Computed values

An arsenic dopant on a phosphorus site (AsP) (next to 4 In) in In<sub>2</sub>AlP<sub>3</sub> [#156] (1-in-12 replacement) was studied in PET-MAD-S 1.6 (machine-learned potential), where its substitution energy equals 0.1 eV.

Within PBE+D3(BJ), a neutral S-on-Ga antisite (site 3 of 4) in Ga4TeSe2S [P3m1] (32-atom cell) (remark: doubtful: the moment doesn't fit the electron count, so bands are partly filled on this k-mesh) is found to have a total magnetization of the cell of 0.894 μ_B and a largest on-site spin moment of 0.168 μ_B.

Within PBE+D3(BJ), a bismuth dopant on a tantalum site (BiTa) in TaMoS<sub>4</sub> [#187] (1-in-4 replacement) is found to have a substitution energy of 5.3 eV.

Within PBE+D3(BJ), the (0 0 1) face of ZnS [#136] (film 15.2 angstroms in thickness) is found to have a calculated band gap of 2.4 eV. In the lab, bulk ZnS (zincblende, F-43m) shows a band gap of 3.85 eV (19 K, measured value quoted from literature).

Within DFT (r2SCAN), TiNbAlC [#187] is found to have a density of electronic states g(E) within roughly 0.2 eV on either side of the Fermi level of 0.327 states/eV per atom.

Within DFT (PBEsol), the (0 1 0) face of Pt<sub>3</sub>Ge [#12] (film 3.9 angstroms in thickness) is found to have a WF of 5.3 eV.

Within DFT (PBEsol), the (110) surface of beta-Y2Si2O7 [C2/m] (16.3 Å film) (remark: doubtful: it includes the strain energy of another functional's geometry) is found to have a surface energy σ of 1.0 J/m2.

Pt2SSe3 [Pm] was studied in DFT (PBE), where its density of electronic states g(E) within roughly 0.2 eV on either side of the Fermi level equals 0.191 states/eV per atom.

Within PBE+D3(BJ), Ga<sub>4</sub>SeS<sub>2</sub>Te<sub>3</sub> [#8] is found to have a theoretical density of 5.689 g cm⁻³, a mean NN distance of 2.570 Å, an a-axis length of 15.06 Å, a cell parameter along the b axis of 3.787 Å, a c-axis lattice parameter of 8.290 Å and a lattice angle β of the conventional cell of 96.58 deg.

A neutral carbon vacancy (VC) in Si<sub>2</sub>CGe [#115] (32-atom supercell, referenced to the pure elements) was studied in DFT (PBEsol) (remark: doubtful), where its defect formation enthalpy ΔH<sub>f</sub> equals 0.1 eV.

The (11-20) surface of Pb5S4Se [R-3m] (4.2 Å film) was studied in DFT (PBE), where its EA equals 3.0 eV.

A neutral germanium self-interstitial (Ge<sub>i</sub>) in ordered Sn<sub>0.25</sub>Ge<sub>0.75</sub> [#156] (supercell of 36 atoms, under tin-rich conditions) was studied in PET-OMat-S (machine-learned potential) (remark: doubtful: the cell, or its vacuum, may be too small for this result), where its defect formation enthalpy ΔH<sub>f</sub> equals 1.2 eV.

A sheet of CdMnCl4 was studied in WC, where its ionisation energy equals 6.2 eV.

Within PET-OMat-S (machine-learned potential), a neutral Cu interstitial in Se [P3121] (27-atom cell, from the pure elements) (remark: doubtful: it relaxed to a cell whose proportions differ from the given one's by over 8%) is found to have a defect formation enthalpy ΔH<sub>f</sub> of 0.6 eV.

Al<sub>4</sub>SbAs<sub>2</sub>P [#111] was studied in DFT (PBE), where its incompressibility equals 65 GPa.

ScAl<sub>2</sub>InO<sub>6</sub> [#146] was studied in DFT (PBEsol), where its Debye temperature from elastic constants equals 676.8 K.

The (11-20) face of In<sub>2</sub>Ga<sub>2</sub>AlAs<sub>5</sub> [#160] (film 6.3 angstroms in thickness) was studied in DFT (PBE), where its ionisation energy equals 5.0 eV.

CoNi<sub>3</sub>Si<sub>4</sub> [#31] was studied in r2SCAN+rVV10, where its density of electronic states g(E) within roughly 0.4 eV on either side of the Fermi level equals 0.264 states/eV per atom.

Within DFT (PBEsol), a mercury dopant on an indium site (HgIn) in InSc<sub>3</sub>O<sub>6</sub> [#146] (1-in-4 replacement) is found to have a total magnetization of the cell of 1 μ_B and a largest on-site spin moment of 0.144 μ_B.

The (100) surface of LuNi2B2C [I4/mmm] (3.4 Å film) was studied in DFT (PBEsol), where its mean NN distance equals 1.794 Å, its slab thickness between the outermost nuclei equals 2.043 Å and its min. internuclear distance equals 1.477 Å.

A nitrogen dopant on an oxygen site (NO) (next to 4 Mg and 2 Zn) in Mg<sub>5</sub>ZnO<sub>6</sub> [#12] (1-in-12 replacement) was studied in DFT (r2SCAN), where its a-axis length equals 15.57 Å, its cell parameter along the b axis equals 2.967 Å, its c-axis lattice parameter equals 5.177 Å, its mean distance between the dopant and its 6 nearest neighbours equals 2.117 Å and its relative change in volume per atom equals 0.766 %.

Within DFT (PBEsol), Pb2CGe [R3m] is found to have an average volume per atom of 25 Å^3/atom.

YRe2SiC [Cmcm] was studied in PET-MAD-S 1.6 (machine-learned potential), where its E<sub>form</sub> equals -0.6 eV per atom.

Within PET-OMAD-S (machine-learned potential), a gallium dopant on a silicon site (GaSi) in Ag<sub>2</sub>ZnSiO<sub>4</sub> [#7] (1-in-4 replacement) is found to have a substitution energy of 4.3 eV.